First-principles data

HSE06 run on monoclinic C3H9Br2IS (space group C2/c), at 4 GPa (remark: without LO-TO splitting) finished: highest optical phonon frequency at Γ = 3237 1/cm
PBEsol run on KAl6 (space group Pm-3m) (remark: without LO-TO splitting) finished: highest optical phonon frequency at Γ = 510 1/cm
MACE-MPA-0 (machine-learned potential) run on trigonal intermetallic CoAu2NiIn (space group P3m1) (remark: without LO-TO splitting) finished: highest optical phonon frequency at Γ = 201 1/cm
PBEsol run on BaMg2Si2O7 (space group C2/c), -2% uniaxial strain along [100] (remark: without LO-TO splitting) finished: highest optical phonon frequency at Γ = 1015 1/cm
PBEsol run on Cs2TiWN4 (space group I-4) (remark: without LO-TO splitting) finished: highest optical phonon frequency at Γ = 1075 1/cm
rVV10 run on triclinic C18H10Te4 (space group P-1), at 1.5 GPa (remark: without LO-TO splitting) finished: highest optical phonon frequency at Γ = 3151 1/cm
MACE-MPA-0 (machine-learned potential) run on tetragonal calcium lutetium cobalt phosphide (Ca2LuCo7P3) (space group I-4m2) (remark: without LO-TO splitting) finished: highest optical phonon frequency at Γ = 386 1/cm
PET-OMat-S (machine-learned potential) run on tetragonal intermetallic Zr2FeIn (space group P4/mmm) (remark: without LO-TO splitting) finished: highest optical phonon frequency at Γ = 205 1/cm
EAM (force field) run on Fe5PtPdNi3 (space group Amm2) (remark: without LO-TO splitting) finished: highest optical phonon frequency at Γ = 274 1/cm
PBEsol run on tetragonal intermetallic MnRh5Cu2 (space group I4/mmm) (remark: without LO-TO splitting) finished: highest optical phonon frequency at Γ = 266 1/cm
PET-MAD-S 1.6 (machine-learned potential) run on tetragonal BaSrAu2S2H2 (space group P4mm) (remark: without LO-TO splitting) finished: highest optical phonon frequency at Γ = 896 1/cm
PET-OMat-S (machine-learned potential) run on tetragonal intermetallic V2CoNi3 (space group P4/mmm) (remark: without LO-TO splitting) finished: highest optical phonon frequency at Γ = 277 1/cm
MACE-MPA-0 (machine-learned potential) run on tetragonal intermetallic Mn2FeGa (space group P4/mmm) (remark: without LO-TO splitting) finished: highest optical phonon frequency at Γ = 233 1/cm
PBEsol run on rhombohedral lanthanum molybdenum oxide (La6MoO12) (space group R-3) (remark: without LO-TO splitting) finished: highest optical phonon frequency at Γ = 710 1/cm
SevenNet-l3i5 (machine-learned potential) run on RbBrF (space group I4/mmm) (remark: without LO-TO splitting) finished: highest optical phonon frequency at Γ = 296 1/cm
r2SCAN run on monoclinic Sn3Si2GeN8 (space group Cm), at 5 GPa (remark: without LO-TO splitting) finished: highest optical phonon frequency at Γ = 916 1/cm
PET-OMAD-S (machine-learned potential) run on cubic cesium vanadium telluride (Cs3VTe4) (space group I-43m) (remark: without LO-TO splitting) finished: highest optical phonon frequency at Γ = 307 1/cm
SevenNet-l3i5 (machine-learned potential) run on In4AlN4Sb (space group Imm2) (remark: without LO-TO splitting) finished: highest optical phonon frequency at Γ = 573 1/cm
EAM (force field) run on tetragonal intermetallic FeNi3Pt4 (space group I4/mmm) (remark: without LO-TO splitting) finished: highest optical phonon frequency at Γ = 243 1/cm
PBEsol run on orthorhombic tantalum niobium vanadium nitride (TaNb2VN4) (space group Pmm2), +3% biaxial strain in the (001) plane, other dimensions held (remark: without LO-TO splitting) finished: highest optical phonon frequency at Γ = 601 1/cm
PET-OMat-S (machine-learned potential) run on Au2InGaTe4 (space group I-42m) (remark: without LO-TO splitting) finished: highest optical phonon frequency at Γ = 182 1/cm
SevenNet-0 (machine-learned potential) run on LaScO3 (space group P3m1) (remark: without LO-TO splitting) finished: highest optical phonon frequency at Γ = 589 1/cm
r2SCAN run on FePt6Cu (space group P4/mmm) (remark: without LO-TO splitting) finished: highest optical phonon frequency at Γ = 200 1/cm
PET-OMat-S (machine-learned potential) run on trigonal Al3As2Sb (space group P-3m1) (remark: without LO-TO splitting) finished: highest optical phonon frequency at Γ = 296 1/cm
PET-OMat-S (machine-learned potential) run on tetragonal intermetallic Fe2NiAl3 (space group P4/mmm) (remark: without LO-TO splitting) finished: highest optical phonon frequency at Γ = 346 1/cm
PET-OMAD-S+D3(BJ) (machine-learned potential) run on orthorhombic rubidium mercury gallium telluride (RbHg2GaTe4) (space group I222) (remark: doubtful: it relaxed to a cell whose proportions differ from the given one's by over 8%; without LO-TO splitting) finished: highest optical phonon frequency at Γ = 214 1/cm
r2SCAN+D3(BJ) run on triclinic C7H8O2Te (space group P-1), at 1 GPa (remark: without LO-TO splitting) finished: highest optical phonon frequency at Γ = 3233 1/cm
MACE-MPA-0 (machine-learned potential) run on hexagonal manganese aluminum germanide (MnAl2Ge) (space group P63/mmc) (remark: without LO-TO splitting) finished: highest optical phonon frequency at Γ = 354 1/cm
PET-OMat-S (machine-learned potential) run on Y3Ru2Sn (space group P4/mmm) (remark: without LO-TO splitting) finished: highest optical phonon frequency at Γ = 213 1/cm
SevenNet-0 (machine-learned potential) run on trigonal K2SrPbSi2O7 (space group P3) (remark: without LO-TO splitting) finished: highest optical phonon frequency at Γ = 919 1/cm
PBEsol run on BaTiO3 (space group P3m1) (remark: without LO-TO splitting) finished: highest optical phonon frequency at Γ = 751 1/cm [experiment: BaTiO3 (tetragonal perovskite, P4mm): highest zone-centre phonon = 520 cm⁻¹ (powder, 300 K, Raman spectroscopy)]
PET-OMat-S (machine-learned potential) run on rhombohedral intermetallic Cu6Sn (space group R-3m) (remark: without LO-TO splitting) finished: highest optical phonon frequency at Γ = 211 1/cm